Computed values

AlCu6Ge (P4/mmm, tetragonal) by DFT-PBEsol → second-order elastic constant C33 192.9 GPa, second-order elastic constant C44 85.55 GPa, polycrystalline Poisson's ratio ν (Hill average) 0.335, longitudinal sound speed in the polycrystalline material 5.226 km s⁻¹, speed of sound (shear waves, polycrystal) 2.604 km s⁻¹, Debye characteristic temperature from elastic data 379.2 K
La8Sb3As2S3 (C2/m, monoclinic) by DFT-r2SCAN → shortest La–neighbor distance in the first coordination shell 3.047 Å, maximum distance from La to its first-shell neighbors 3.193 Å
Pt4VSi5 (P3m1, trigonal) by DFT-HSE06 → theoretical band-gap energy 0.00 eV
BiCdI (P2_1/m, monoclinic) by rVV10 → bulk elastic modulus 20 GPa
Ge3Cl8 (F-43c, cubic), under an applied pressure of 6 GPa by M05 → theoretical band-gap energy 5.80 eV
Pd5SnPb (P4/mmm), -1% uniaxial strain along [001] by DFT-r2SCAN → theoretical band-gap energy 0.00 eV
YPt2Ge2 (P4/nmm) by SOGGA11 → electronic DOS in a window of about ±0.2 eV centered on the Fermi energy 0.504 states/eV per atom
Ga2AlAg3S6 (P31c, trigonal) by DFT-HSE06 → theoretical minimum direct band gap 2.308 eV
GaInCuTe4 (P222, orthorhombic) by LAK → electronic DOS in a window of about ±0.2 eV centered on the Fermi energy 0.557 states/eV per atom
AlSBr (P2_1/m, monoclinic) by DFT (LDA) → theoretical minimum direct band gap 2.898 eV
BiSF (P63mc), on the lattice of BiSeF by GLLB-SC → hole effective mass mh* harmonically averaged over directions 0.905 mₑ
Cu8AuPd5 (Amm2, orthorhombic), under an applied pressure of 10 GPa by SCAN → theoretical band-gap energy 0.00 eV
LaMn2 (Fd-3m) by SevenNet-l3i5 (machine-learned potential) (remark: not the ground state) → longitudinal sound speed in the polycrystalline material 3.716 km s⁻¹, speed of sound (shear waves, polycrystal) 0.988 km s⁻¹, Debye characteristic temperature from elastic data 128.5 K
CaCu2GeS2Se2 (C2, monoclinic) by DFT-PBEsol → formation enthalpy -0.69 eV/atom
wurtzite-derived beta-GaCuO2, -2.4% (010) biaxial strain, out-of-plane dimension fixed by DFT-HSE06 → strain energy 11.52 meV atom⁻¹, avg. in-plane stress (+ = tension) -6.568 GPa
C6H18BGaO (P2_1/c, monoclinic), under an applied pressure of 0.5 GPa by TM → hole effective mass mh* harmonically averaged over directions 4.109 mₑ
ordered Sr0.5Ca0.5CuAs (P-3m1, trigonal), -0.75% [0001] uniaxial strain by DFT-r2SCAN → strain energy 0.314 meV atom⁻¹, uniaxial stress σ (positive in tension) -0.608 GPa
YBrClI (P-1, triclinic), under uniaxial strain of +1% in the [010] direction, other dimensions fixed by r2SCAN+D3(BJ) → mean nearest-neighbour distance 2.863 Å, shortest Cl–neighbor distance in the first coordination shell 2.711 Å, maximum distance from Cl to its first-shell neighbors 3.465 Å
ZrAg2Ca2Se4S (Cm, monoclinic) by BLYP → electron effective mass m* 0.49 mₑ
La3Y2GaO9 (P3m1) by DFT-r2SCAN → mean atomic volume 14.4 Å³ per atom
CCl3F3Si (C2/m, monoclinic), +1.6% [100] uniaxial strain by r2SCAN+D3(BJ)-ATM → mean atomic volume 21.0 Å³ per atom; vs experiment: unstrained CCl3F3Si (C2/m): volume 21.24 Å³/atom (diffraction)
ZnMnSrSb (P4/nmm, tetragonal) by DFT-PBEsol (remark: not the ground state; without LO-TO splitting) → highest Γ-point phonon frequency 261 cm^-1
EuCsTe2 (P6_3/mmc, hexagonal), +1.2% [0001] uniaxial strain by DFT-r2SCAN → mean atomic volume 42.8 Å³ per atom
SiO2 (P6_322, hexagonal), under uniaxial strain of -3% in the [1-100] direction, other dimensions fixed by DFT-HSE06 → theoretical minimum direct band gap 7.445 eV, strain energy 3.794 meV atom⁻¹, uniaxial stress σ (positive in tension) -2.338 GPa; vs experiment: unstrained SiO2 (P42/mnm): optical gap 8.75 eV (single crystal, 290 K, optical absorption threshold)
Pt2Ge3 (P-3m1) by DFT-r2SCAN → electronic DOS in a window of about ±0.2 eV centered on the Fermi energy 0.443 states/eV per atom
RaP2O6 (P-31m) by DFT-r2SCAN → second-order elastic constant C33 246.0 GPa, second-order elastic constant C44 47.38 GPa, polycrystalline Poisson's ratio ν (Hill average) 0.271, longitudinal sound speed in the polycrystalline material 6.596 km s⁻¹, speed of sound (shear waves, polycrystal) 3.695 km s⁻¹, Debye characteristic temperature from elastic data 532.2 K
ordered MgHfSb0.5As0.5 (Cmcm, orthorhombic), +1% (001) biaxial strain, out-of-plane dimension fixed by DFT-HSE06 → theoretical band-gap energy 0.00 eV
Co3MoSi4 (R3, rhombohedral), (10-10) plane strained biaxially by +1.5% by GAM → electronic DOS in a window of about ±0.2 eV centered on the Fermi energy 0.813 states/eV per atom
T-phase FeBiO3 by rev-vdW-DF2 → largest local spin magnetic moment μ_spin 3.658 μB; vs experiment: FeBiO3 (R3c): ordered moment 3.75 μB (for Fe)
CdHgSSe (P3m1), -1.6% biaxial strain in the (0001) plane by Stillinger-Weber (force field) → strain energy 4.748 meV atom⁻¹, avg. in-plane stress (+ = tension) -1.830 GPa
Au4W (I4/m, tetragonal), +1% [100] uniaxial strain by PET-MAD-S 1.6 (machine-learned potential) → mean atomic volume 17.1 Å³ per atom
PtHf2Si2 (Immm, orthorhombic) by DFT-PBEsol → mean atomic volume 16.2 Å³ per atom